Simulation summary

- monoclinic Mo4S2Se3Te3 (Pm, no. 6), +0.75% uniaxial strain parallel to [100]: PBE+D3(BJ) mean atomic volume 21.0 Å³/atom
- trigonal PbAl2GeO6 (P-3m1, no. 164): LDA mean atomic volume 11.2 Å³/atom
- rhombohedral Ga7CCl12 (R-3, no. 148), at p = 8 GPa: PBE mean atomic volume 18.7 Å³/atom
- tetragonal WS3 (P4/nmm, no. 129): PBE+D3(BJ) mean atomic volume 28.4 Å³/atom
- wurtzite BeO: PET-OMat-S (machine-learned potential) mean atomic volume 7.1 Å³/atom; vs measured: volume = 6.90 Å³/atom (diffraction)
- hexagonal LiO (P63/mmc, no. 194): PET-MAD-S 1.6 (machine-learned potential) mean atomic volume 7.9 Å³/atom; vs measured: volume = 8.47 Å³/atom (diffraction)
- AlBSb2 (P3m1): PBE mean atomic volume 24.1 Å³/atom
- orthorhombic Li2Sr2CTe (Pmn21, no. 31), +0.8% uniaxial strain parallel to [100]: PBEsol mean atomic volume 21.8 Å³/atom
- cubic GdLaPd4 (F-43m, no. 216), biaxially strained by -2% in the (001) plane: PET-OMat-S (machine-learned potential) mean atomic volume 19.6 Å³/atom
- rhombohedral Ge3Sn3N8 (R-3m, no. 166), biaxially strained by +2% in the (11-20) plane: SevenNet-l3i5 (machine-learned potential) mean atomic volume 12.3 Å³/atom
- tetragonal NiMgZn2 (P4/mmm, no. 123): PET-OMat-S (machine-learned potential) mean atomic volume 14.6 Å³/atom
- TaVO5 (Cmcm): PET-OMAD-S (machine-learned potential) mean atomic volume 16.0 Å³/atom; vs measured: TaVO5 (Pnma): volume = 16.19 Å³/atom (diffraction)
- hexagonal Zr2Mo2C3Si (P63mc, no. 186), +0.75% uniaxial strain parallel to [1-100]: r2SCAN mean atomic volume 12.9 Å³/atom
- monoclinic HfSnS4 (C2/c, no. 15): PBE mean atomic volume 25.3 Å³/atom
- TiTaC2 (P2/m), -0.75% uniaxial strain along [001]: PBEsol mean atomic volume 10.4 Å³/atom
- Fe3Co2Ni (P4/mmm), -1.2% biaxial strain in the (001) plane: MEAM (force field) mean atomic volume 11.6 Å³/atom
- tetragonal Pb4Sb2O (I4/mmm, no. 139): PBEsol mean atomic volume 28.1 Å³/atom
- cubic ZnS: Stillinger-Weber (force field) mean atomic volume 19.7 Å³/atom; vs measured: volume = 20.51 Å³/atom (diffraction)
- monoclinic MnFe5Sn2Ge2 (Cm, no. 8): MACE-MPA-0 (machine-learned potential) mean atomic volume 15.1 Å³/atom
- YSc6AlN8 (C2/m): PET-OMAD-S (machine-learned potential) mean atomic volume 11.2 Å³/atom
- Sn3Zn2CdS3Se3 (P31m): PBEsol mean atomic volume 28.0 Å³/atom
- SiO2 (P6222), +1.6% biaxial strain in the (11-20) plane: PBE mean atomic volume 14.2 Å³/atom; vs measured: unstrained SiO2 (P6222): volume = 13.23 Å³/atom (diffraction)
- CSi2 (P-3m1): GFN1-xTB (tight binding) mean atomic volume 14.6 Å³/atom
- hexagonal HfMoN2 (P-6m2, no. 187): PBE mean atomic volume 12.7 Å³/atom
- RuNi3Si4 (Pm): MACE-MPA-0 (machine-learned potential) mean atomic volume 12.6 Å³/atom
- rhombohedral ZrSiO4 (R-3m, no. 166): PBE mean atomic volume 9.7 Å³/atom; vs measured: ZrSiO4 (I41/amd): volume = 10.93 Å³/atom (diffraction)
- orthorhombic KYCrO4 (Pbcm, no. 57): PBE+U mean atomic volume 13.4 Å³/atom
- GeSi5C6 (P3m1), -1.5% biaxial strain in the (0001) plane: GFN1-xTB (tight binding) mean atomic volume 11.2 Å³/atom
- GaAlSb2 (P3m1): r2SCAN mean atomic volume 29.2 Å³/atom
- hcp Co (P63/mmc): MEAM (force field) mean atomic volume 11.1 Å³/atom; vs measured: volume = 11.08 Å³/atom (diffraction)
- orthorhombic KAsO2 (Pbcm, no. 57), biaxially strained by -2% in the (100) plane: PW91 mean atomic volume 19.0 Å³/atom; vs measured: unstrained KAsO2 (Pbcm): volume = 18.03 Å³/atom (diffraction)
- alpha-Zr (P63/mmc), -1.5% biaxial strain in the (10-10) plane: EAM (force field) mean atomic volume 23.1 Å³/atom; vs measured: unstrained Zr (P63/mmc): volume = 23.28 Å³/atom (diffraction)